chalcopyrite CuAlSe2 (I-42d); r2SCAN; volume per atom 21.6 Å^3/atom [experimental value: volume = 21.54 Å³/atom (diffraction)]
Ti₂SbAsTe₅ (P3m1, #156); optB88-vdW; volume per atom 28.5 Å^3/atom